| Compound | Symmetry | Theory | Result | experimental value |
|---|---|---|---|---|
| Cl₂CsCu | No. 38 | r2SCAN+rVV10 | net spin moment 0.00 Bohr magnetons per atom | - |
| AuCs₆SbTe | No. 174 | HSE06 | calculated direct gap E_g^dir 0.45 eV | - |
| Br₅CrCu | No. 12 | r2SCAN+rVV10 | net spin moment 0.00 Bohr magnetons per atom | - |
| As₃Na₂RbZn₃ | No. 194 | HSE06 | calculated band gap E_g 1.16 eV | - |
| CsORb | No. 216 | r2SCAN | calculated band gap E_g 1.92 eV | - |
| LiNa₂Sb | No. 194 | the RPA on formation and cohesion (on PBEsol's orbitals) | E_f (RPA) -0.61 eV per atom; E_coh (RPA) 2.16 eV per atom | - |
| stannite copper zinc tin sulfide | - | r2SCAN | calculated band gap E_g 0.34 eV | - |
| rubidium perchlorate (RbClO₄) | No. 137 | r2SCAN | V/N 17.5 Å3/atom | RbClO4 (Pnma): volume = 16.82 Å³/atom (diffraction) |